{"formula": "Ta5BGe3", "sg": "P63/mcm", "xc": "r2SCAN", "density of states within about 0.4 eV of the Fermi level [states/eV per atom]": 0.402}
{"formula": "Co2Cu2In3Sb3", "sg": "P3m1", "xc": "MACE-MPA-0 (machine-learned potential)", "lowest optical phonon at the zone centre (negative if imaginary) [cm⁻¹]": 41.45}
{"formula": "SnSrS2", "sg": "P2_1/m", "xc": "HSE06", "calculated band gap [eV]": 0.74}
{"formula": "Ca3Y3As2PS3", "sg": "Cm", "xc": "PET-MAD-S 1.6 (machine-learned potential)", "bulk modulus [GPa]": 61}
{"formula": "Hf5IrNi2", "sg": "Fmmm", "xc": "vdW-DF3-opt1", "density of states within about 0.4 eV of the Fermi level [states/eV per atom]": 1.007}
{"formula": "Mg5CaAs4", "sg": "P-3m1", "case": "Al_Mg defect (site 1 of 3), 1 in 35", "xc": "DD-RSH-CAM", "remark": "doubtful", "calculated widest gap near the Fermi level [eV]": 0.557}
{"formula": "strontium nickel molybdate (Sr2NiMoO6)", "sg": "Fm-3m", "xc": "HSE06", "largest spin moment on one atom [μB]": 1.714, "lab value": "Sr2NiMoO6 (I4/m): ordered moment 1.88 μB (for Ni, at 20 K, by neutron diffraction, on a powder)"}
{"formula": "Zn2Cd4S3Te3", "sg": "P1", "case": "Bi_Cd defect (site 3 of 4), 1 in 8", "xc": "PBEsol", "calculated widest gap near the Fermi level [eV]": 0.374, "calculated gap between filled and empty levels [eV]": 0.000}
{"formula": "ordered W0.25Mo0.75Se1.25Te0.75", "sg": "P1", "case": "As_Te defect (next to 2 Mo and 1 W), 1 in 6", "xc": "r2SCAN+D3(BJ)", "substitution energy [eV]": 0.62}
{"formula": "AlAg3", "sg": "C2/m", "xc": "HSE06", "density of states within about 0.4 eV of the Fermi level [states/eV per atom]": 0.242}
{"formula": "CdTe", "sg": "Pbca", "case": "(001) surface, 8.0 Å film", "xc": "r2SCAN+rVV10", "electron affinity [eV]": 3.70, "lab value": "CdTe (zinc blende, F-43m): electron affinity 4.28 eV (300 K)"}
{"formula": "aluminium arsenate (AlAsO4)", "sg": "Cmmm", "case": "(100) surface plane, 15.0 Å film", "xc": "r2SCAN", "work function [eV]": 7.90}
{"formula": "In2Sr3P4", "sg": "Pnnm", "xc": "HSE06", "formation energy [eV/atom]": -0.93}
{"formula": "Ba3Pd2Zn4", "sg": "C2/m", "xc": "PBEsol", "formation energy [eV/atom]": -0.36}
{"formula": "Al4VO7", "sg": "Cmcm", "case": "Va_V^× defect, 48-atom cell", "xc": "r2SCAN", "mean outward shift of the defect site's first shell of neighbours [Å]": 0.193, "largest shift of a host atom [Å]": 0.297}
{"formula": "AuBaO2(11-20) surface", "sg": "R-3m", "case": "4.2 Å film", "xc": "r2SCAN", "work function [eV]": 4.76}